First-principles data

- BSiPN4 (space group R3): DFT (PBEsol) ΔHf -0.9 eV/atom
- Pt8Cu (space group I4/mmm): hybrid DFT (HSE06) ΔHf -0.1 eV/atom
- TaCu2 (space group I4/mmm): optB88-vdW ΔHf 0.1 eV/atom
- lithium thiogallate (LiGaS2) (space group I-42d): DFT (LDA) ΔHf -1.1 eV/atom
- Mg2Pb5S4Se3 (space group R3m): DFT (LDA) (remark: doubtful: it includes the strain energy of another functional's geometry) ΔHf -0.8 eV/atom
- ordered PtTe0.25S0.75 (space group Pm): r2SCAN+rVV10 ΔHf -0.2 eV/atom
- SrRuIrGa2 (space group I-4m2): PET-OMat-S (machine-learned potential) ΔHf -0.4 eV/atom
- VMo (space group Imma): hybrid DFT (HSE06) ΔHf -0.1 eV/atom
- Ag2PbSnCl6 (space group R3): r2SCAN+SOC ΔHf -1.0 eV/atom
- Ir2In2B (space group Immm): rVV10 (remark: doubtful: it includes the strain energy of another functional's geometry) ΔHf -0.1 eV/atom
- Zn4SSeTe2 (space group I-42m): MACE-MPA-0 (machine-learned potential) ΔHf -0.6 eV/atom
- ordered Zr0.5Ti0.5NbSi (space group P4mm): hybrid DFT (HSE06) ΔHf -0.7 eV/atom
- Pd5SiP (space group P4/mmm): PET-OMat-S (machine-learned potential) ΔHf -0.5 eV/atom
- LiBa2AgSb2 (space group P-6m2): DFT (r2SCAN) ΔHf -1.0 eV/atom
- TaVNi6 (space group Cmmm): DFT (LDA) ΔHf -0.3 eV/atom
- Zr4TiNb3Ge4 (space group I-42m): DFT (PBEsol) ΔHf -0.8 eV/atom
- Cs2CaCl4 (space group I4/mmm): PET-OMat-S (machine-learned potential) ΔHf -2.4 eV/atom
- Au7Sn (space group Fm-3m): hybrid DFT (HSE06) ΔHf 0.0 eV/atom
- ZrPt3S3Se5 (space group Pm): rVV10 ΔHf -0.6 eV/atom
- Co2SnGe2 (space group P-3m1): SevenNet-l3i5 (machine-learned potential) ΔHf -0.1 eV/atom
- TaWC (space group Cm): r2SCAN+SOC ΔHf -0.4 eV/atom
- Zn2TiGeO6 (space group R3): optB88-vdW ΔHf -2.2 eV/atom
- TiIrGe (space group P63/mmc): DFT (r2SCAN) ΔHf -0.7 eV/atom
- LaTi2PdRh (space group I4mm): RPA@r2SCAN ΔHf -0.5 eV/atom
- SnTe (space group P3m1): hybrid DFT (HSE06) (remark: doubtful: it includes the strain energy of another functional's geometry) ΔHf -0.2 eV/atom [experiment: SnTe (Fm-3m): formation enthalpy = -60.6 kJ/mol (give or take 0.043, at 298 K, by mass spectrometry of the vapour)]
- Sc4SnO2Se (space group P-6m2): DFT (LDA) ΔHf -2.2 eV/atom
- Sb6S3Se2Te4 (space group Cm): SG4 (remark: doubtful: it includes the strain energy of another functional's geometry) ΔHf -0.1 eV/atom
- Sc2ZrZn6 (space group P6/mmm): DFT (PBEsol) ΔHf -0.4 eV/atom
- Sc3Te2S2 (space group C2/m): DFT (PBEsol) ΔHf -1.6 eV/atom
- ordered TlGaS0.5Te1.5 (space group P3m1): HSE06+D3(BJ) ΔHf -0.3 eV/atom
- MgBe3O4 (space group P63mc): DFT (PBEsol) ΔHf -2.7 eV/atom
- CoFe7 (space group Fm-3m): PET-OMat-S (machine-learned potential) ΔHf 0.1 eV/atom